DFT results

- TaP (I41md): PET-OMat-S (machine-learned potential) compression modulus 207 GPa [expt.: bulk modulus = 225 GPa (synchrotron XRD in a diamond anvil cell)]
- SnCdSb2 (I-42d): LDA compression modulus 46 GPa
- NbTiBa2O6 (Fm-3m): MACE-MPA-0 (machine-learned potential) compression modulus 156 GPa
- GaRu3C (Pm-3m): GGA-PBE compression modulus 248 GPa
- Sb2GaP2As (Imm2): GGA-PBEsol compression modulus 59 GPa
- TaYO4 (P21): MACE-MPA-0 (machine-learned potential) compression modulus 157 GPa
- Al4B4Sb5As3 (P3m1): MACE-MPA-0 (machine-learned potential) compression modulus 74 GPa
- HfO2 (P42/nmc): PET-MAD-S 1.6+D3(BJ) (machine-learned potential) compression modulus 203 GPa [expt.: HfO2 (PbCl2 type, Pnma): bulk modulus = 340 GPa]
- Sn2HfGeO8 (Pm): GGA-PBEsol compression modulus 168 GPa
- AlGaP2 (R3m): GFN1-xTB (tight binding) compression modulus 69 GPa
- MgCl2 (P-4m2): PBE+D3(BJ) compression modulus 15 GPa
- wurtzite InN (P63mc): PBE+D3 compression modulus 125 GPa [expt.: bulk modulus = 125.5 GPa (wurtzite, X-ray diffraction)]